Computed values

## rhombohedral RbCeS2 (space group R-3m)
DFT (r2SCAN) results
remark: without LO-TO splitting
maximum zone-center phonon frequency (no LO-TO splitting): 246 cm⁻¹

## WAg2Cu (space group Pmmm)
PET-MAD-S 1.6 (machine-learned potential) results
remark: without LO-TO splitting
maximum zone-center phonon frequency (no LO-TO splitting): 198 cm⁻¹

## tetragonal PtPd2Li (space group P4/mmm)
HSEsol results
remark: without LO-TO splitting
maximum zone-center phonon frequency (no LO-TO splitting): 368 cm⁻¹

## tetragonal Ni2InAuSn2 (space group P-4m2), at the lattice parameters of Cu2InAuSn2
DFT (PBEsol) results
remark: without LO-TO splitting
maximum zone-center phonon frequency (no LO-TO splitting): 182 cm⁻¹

## monoclinic KBiO2 (space group C2/c), biaxially strained by +3% in the (010) plane, cell otherwise fixed
DFT (r2SCAN) results
remark: without LO-TO splitting
maximum zone-center phonon frequency (no LO-TO splitting): 535 cm⁻¹

## hexagonal Ti4C2GeAl (space group P-6m2)
SevenNet-l3i5 (machine-learned potential) results
remark: without LO-TO splitting
maximum zone-center phonon frequency (no LO-TO splitting): 564 cm⁻¹

## rock-salt cadmium(II) sulfide (space group Fm-3m), uniaxial ε_[001] = +4.5%, ε⊥ = 0
DFT (r2SCAN) results
remark: without LO-TO splitting
maximum zone-center phonon frequency (no LO-TO splitting): 141 cm⁻¹
experiment: CdS (F-43m): highest zone-centre phonon 246 cm⁻¹ (film, 4.1 nm, 100 K, in situ resonant Raman)

## cubic magnesium silicofluoride (MgSiF6) (space group Fm-3m)
SevenNet-0 (machine-learned potential) results
remark: without LO-TO splitting
maximum zone-center phonon frequency (no LO-TO splitting): 714 cm⁻¹

## tetragonal MoRh2Al (space group P4/mmm)
DFT (PBEsol) results
remark: without LO-TO splitting
maximum zone-center phonon frequency (no LO-TO splitting): 347 cm⁻¹

## monoclinic Y3Sc2InN6 (space group C2/m)
MACE-MPA-0 (machine-learned potential) results
remark: without LO-TO splitting
maximum zone-center phonon frequency (no LO-TO splitting): 565 cm⁻¹

## monoclinic Ga4PAs3 (space group Pm)
DFT (PBEsol) results
remark: without LO-TO splitting
maximum zone-center phonon frequency (no LO-TO splitting): 348 cm⁻¹

## monoclinic AgNCO (space group P2_1/m), +2% isotropic strain within the (001) plane
DFT (LDA) results
remark: without LO-TO splitting
maximum zone-center phonon frequency (no LO-TO splitting): 2270 cm⁻¹
experiment: unstrained AgNCO (P21/m): highest zone-centre phonon 2152 cm⁻¹ (powder, FT-IR absorption)

## tetragonal AgCu5 (space group P4/mmm), -1.5% axial strain in the [110] direction
DFT (PBEsol) results
remark: doubtful: the k-mesh, or the interpolation on it, may be too coarse; without LO-TO splitting
maximum zone-center phonon frequency (no LO-TO splitting): 250 cm⁻¹

## alpha-SrSiO3 (space group C2/c), +1.6% biaxial strain in the (100) plane, other dimensions held
DFT (PBEsol) results
remark: without LO-TO splitting
maximum zone-center phonon frequency (no LO-TO splitting): 1102 cm⁻¹

## trigonal Hg4Zn2S3Se3 (space group P3m1)
MACE-MPA-0 (machine-learned potential) results
remark: without LO-TO splitting
maximum zone-center phonon frequency (no LO-TO splitting): 283 cm⁻¹

## tetragonal SiGe7 (space group P-4m2), -3% axial strain in the [110] direction
DFT (PBEsol) results
remark: without LO-TO splitting
maximum zone-center phonon frequency (no LO-TO splitting): 389 cm⁻¹

## Ag2GeS3 (space group Cc), +0.5% biaxial strain in the (010) plane
hybrid DFT (HSE06) results
remark: without LO-TO splitting
maximum zone-center phonon frequency (no LO-TO splitting): 423 cm⁻¹

## dehydroxylated pyrophyllite (Al2Si4O11), +0.75% isotropic strain within the (001) plane
rVV10 results
remark: without LO-TO splitting
maximum zone-center phonon frequency (no LO-TO splitting): 1069 cm⁻¹

## tetragonal InGa2AlP4 (space group P-42m), +1% isotropic strain within the (001) plane
DFT (PBEsol) results
remark: without LO-TO splitting
maximum zone-center phonon frequency (no LO-TO splitting): 414 cm⁻¹

## Ca3Ga6BiSb2 (space group C2/m)
PET-OMat-S (machine-learned potential) results
remark: without LO-TO splitting
maximum zone-center phonon frequency (no LO-TO splitting): 193 cm⁻¹

## ScAgO2 (space group P63/mmc), at 16 GPa
DFT (PBEsol) results
remark: without LO-TO splitting
maximum zone-center phonon frequency (no LO-TO splitting): 756 cm⁻¹

## monoclinic YBS3 (space group C2/m), +1.5% isotropic strain within the (001) plane
DFT (r2SCAN) results
remark: without LO-TO splitting
maximum zone-center phonon frequency (no LO-TO splitting): 666 cm⁻¹

## Hg2Cd2Se3Te (space group Pm), +1.5% biaxial strain in the (100) plane
DFT (LDA) results
remark: without LO-TO splitting
maximum zone-center phonon frequency (no LO-TO splitting): 191 cm⁻¹

## InGa3P3Sb (space group R3m), -0.5% biaxial strain in the (0001) plane
SevenNet-0 (machine-learned potential) results
remark: without LO-TO splitting
maximum zone-center phonon frequency (no LO-TO splitting): 344 cm⁻¹